tetragonal Nd₂ZnTiO₆ in P4/mmm, no. 123, 5 GPa; GGA-PBEsol; cell length a: 3.814 angstrom; c: 7.797 angstrom; density: 7.286 g cm⁻³; mean NN distance: 2.041 angstrom; shortest center-to-vertex distance in the Zn coordination polyhedron: 1.907 angstrom; d_max from Zn to its first coordination shell: 2.014 angstrom
monoclinic ZnCd₂Hg₃S₃Te₃ in Cm, no. 8, -1% isotropic strain within the (001) plane; r²SCAN; cell length a: 7.494 angstrom; unit-cell edge length b: 13.00 angstrom; c: 7.557 angstrom; density: 6.552 g cm⁻³; mean NN distance: 2.533 angstrom; shortest center-to-vertex distance in the Te coordination polyhedron: 2.605 angstrom
FePt2Ni in P4/mmm, +2% uniaxial strain along [001]; GGA-PBEsol; cell length a: 3.786 angstrom; c: 3.702 angstrom; density: 15.79 g cm⁻³; mean NN distance: 2.648 angstrom; shortest center-to-vertex distance in the Ni coordination polyhedron: 2.648 angstrom; d_max from Ni to its first coordination shell: 2.677 angstrom; vs measured: unstrained FePt2Ni (ferronickelplatinum, P4/mmm): a = 3.871, c = 3.635 Å, density = 15.39 g/cm³
tetragonal Sc₂InN₃ in I4/mmm, no. 139, -1.5% strain applied along the [001] axis; GGA-PBE; cell length a: 3.250 angstrom; c: 13.62 angstrom; density: 5.695 g cm⁻³; mean NN distance: 2.223 angstrom; shortest center-to-vertex distance in the Sc coordination polyhedron: 2.189 angstrom; d_max from Sc to its first coordination shell: 2.298 angstrom
tetragonal Ba₂TiSnO₆ in P4/mmm, no. 123; GGA-PBEsol; cell length a: 4.060 angstrom; c: 8.086 angstrom; density: 6.694 g cm⁻³; mean NN distance: 2.164 angstrom
monoclinic PbMgSSe in Pm, no. 6, 2 GPa; rev-vdW-DF2; cell length a: 4.078 angstrom; unit-cell edge length b: 4.059 angstrom; c: 11.46 angstrom; density: 5.996 g cm⁻³; mean NN distance: 2.749 angstrom; shortest center-to-vertex distance in the Mg coordination polyhedron: 2.593 angstrom
monoclinic HfTi₃O₈ in Pm, no. 6; GGA-PBEsol; cell length a: 6.034 angstrom; unit-cell edge length b: 3.789 angstrom; c: 9.143 angstrom; density: 3.575 g cm⁻³; mean NN distance: 1.855 angstrom; lattice angle β of the conventional cell: 90.78 °
Al2B3N3P2 in Cm, at 10 GPa; r²SCAN; cell length a: 9.611 angstrom; unit-cell edge length b: 3.016 angstrom; c: 7.438 angstrom; density: 3.278 g cm⁻³; mean NN distance: 1.691 angstrom; shortest center-to-vertex distance in the Al coordination polyhedron: 1.850 angstrom
rhombohedral WIr₃O₈ in R-3, no. 148; GGA-PBEsol; cell length a: 6.933 angstrom; c: 8.490 angstrom; density: 12.52 g cm⁻³; mean NN distance: 1.984 angstrom; shortest center-to-vertex distance in the W coordination polyhedron: 1.971 angstrom; d_max from W to its first coordination shell: 1.971 angstrom
rhombohedral AgIn in R-3m, no. 166; GGA-PBEsol; cell length a: 3.169 angstrom; c: 13.82 angstrom; density: 9.231 g cm⁻³; mean NN distance: 2.942 angstrom; shortest center-to-vertex distance in the In coordination polyhedron: 2.942 angstrom; d_max from In to its first coordination shell: 3.169 angstrom
Ni2GeSi in P21/m; GGA-PBE; cell length a: 5.292 angstrom; unit-cell edge length b: 3.405 angstrom; c: 5.765 angstrom; density: 6.973 g cm⁻³; mean NN distance: 2.316 angstrom; lattice angle β of the conventional cell: 90.06 °
tetragonal La₂FeAlO₆ in P4/mmm, no. 123, 5 GPa; GGA-PBEsol; cell length a: 3.749 angstrom; c: 7.550 angstrom; density: 7.145 g cm⁻³; mean NN distance: 2.026 angstrom; shortest center-to-vertex distance in the Al coordination polyhedron: 1.862 angstrom; d_max from Al to its first coordination shell: 1.875 angstrom
cubic KOs₂S₆ in Fd-3m, no. 227; r²SCAN; cell length a: 11.96 angstrom; density: 4.754 g cm⁻³; mean NN distance: 2.459 angstrom; shortest center-to-vertex distance in the K coordination polyhedron: 3.508 angstrom; d_max from K to its first coordination shell: 3.508 angstrom
triclinic SrV₂Al₂O₇ in P1, no. 1; PBE+U; cell length a: 5.226 angstrom; unit-cell edge length b: 5.413 angstrom; c: 7.441 angstrom
rhombohedral KAsF₆ in R-3, no. 148; GGA-PBE; cell length a: 7.623 angstrom; c: 7.394 angstrom; density: 3.053 g cm⁻³; mean NN distance: 1.928 angstrom; vs measured: a = 7.39 Å (single crystal, single-crystal XRD)
InGaScAlO6 in R3, +3% uniaxial strain along [0001]; GGA-PBE; cell length a: 5.186 angstrom; c: 14.34 angstrom; density: 5.258 g cm⁻³; mean NN distance: 1.994 angstrom; shortest center-to-vertex distance in the In coordination polyhedron: 2.113 angstrom; d_max from In to its first coordination shell: 2.307 angstrom